LiMg3 (Fm-3m)
functional: DFT (PBEsol)
bulk modulus B$_{0}$: 32 GPa

2H-WTe$_{2}$, free-standing 2D crystal, 2L
functional: DFT-LDA
electron affinity χ: 3.89 eV

rhombohedral LaScH$_{4}$(11-20) slab (R-3m, rhombohedral), 3.7 Å thick film
functional: PET-OMat-S (machine-learned potential)
surface energy σ: 0.72 J m-2

trigonal Hf$_{3}$Ti$_{2}$SiC$_{6}$ (P31m, trigonal)
functional: DFT-LDA
remark: doubtful: the cell and its end members may not have kept one structure
mixing enthalpy with respect to P3m1 HfSiC$_{2}$ and P3m1 HfTiC$_{2}$: 42.86 meV/atom

orthorhombic LuCu$_{4}$Al$_{8}$ (Immm, orthorhombic), neutral aluminum vacancy (14-fold site), 26-atom cell, chemical potentials of the pure elements
functional: r2SCAN meta-GGA
remark: doubtful: it includes the strain energy of another functional's geometry
E$_{form}$: 0.91 eV

monoclinic In$_{2}$AlGaP$_{4}$ (Cm, monoclinic)
functional: PET-MAD-S 1.6 (machine-learned potential)
bulk modulus B$_{0}$: 71 GPa

WC-type NbN (P-6m2), (11-20) surface, 5.8 Å film
functional: rev-vdW-DF2
remark: doubtful: it includes the strain energy of another functional's geometry
surface energy σ: 3.28 J m-2

cubic KRbHfCl$_{6}$ (F-43m, cubic)
functional: DFT-LDA
remark: doubtful: it includes the strain energy of another functional's geometry
mixing enthalpy with respect to Fm-3m Rb$_{2}$HfCl$_{6}$ and Fm-3m K$_{2}$HfCl$_{6}$: 0.532 meV/atom

α-GeSe (Pnma), sheet, 3 layers
functional: DFT-LDA
electron affinity χ: 3.88 eV
lab value: GeSe (Pnma): electron affinity 4.27 eV (ionisation energy less the band gap)

tetragonal Hf$_{2}$Si(101) slab (I4/mcm, tetragonal), 4.0 Å thick film
functional: PET-OMAD-S (machine-learned potential)
surface energy σ: 2.17 J m-2

NiFe (R-3m), (10-10) surface, 5.0 Å film
functional: DFT (PBEsol)
mean density of states in a window of roughly ±0.2 eV centred on E$_{F}$: 1.086 states/eV per atom
spin polarization around the Fermi energy: -67.99 %
maximum atom-resolved spin moment: 2.864 Bohr magnetons

monoclinic HfSn$_{3}$S$_{8}$ (Cm, monoclinic), bismuth-on-tin substitution (site 3 of 3), site fraction 1/6
functional: DFT (PBE)
remark: doubtful: it includes the strain energy of another functional's geometry
substitution energy: 0.98 eV

rhombohedral MgZn$_{5}$O$_{6}$ (R3, rhombohedral)
functional: DFT (PBEsol)
lattice constant a: 5.616 Å
cell parameter along the c axis: 15.63 Å

hcp Fe(0001) slab (P6$_{3}$/mmc, hexagonal), 21.1 Å thick film
functional: DFT (PBEsol)
remark: doubtful
calculated energy gap: 0.00 eV
lab value: bulk Fe (Im-3m): band gap 0 eV (a metal, no gap)

hexagonal Sr$_{3}$GaN$_{3}$ (P6$_{3}$/m, hexagonal)
functional: r2SCAN meta-GGA
c$_{44}$: 38.63 GPa
Poisson's ratio (Voigt–Reuss–Hill average): 0.246
speed of sound (longitudinal, polycrystalline): 5.134 km s⁻¹
S-wave velocity of the polycrystalline material: 2.980 km s⁻¹
θ$_{D}$ from the mean sound velocity: 367.9 K

TaNbW$_{2}$S$_{8}$, free-standing 2D crystal
functional: DFT (PBEsol)
mean density of states in a window of roughly ±0.4 eV centred on E$_{F}$: 0.423 states/eV per atom
enthalpy of mixing from the two-dimensional end members NbWS$_{4}$ and TaWS$_{4}$ of the same structure type: -0.351 meV/atom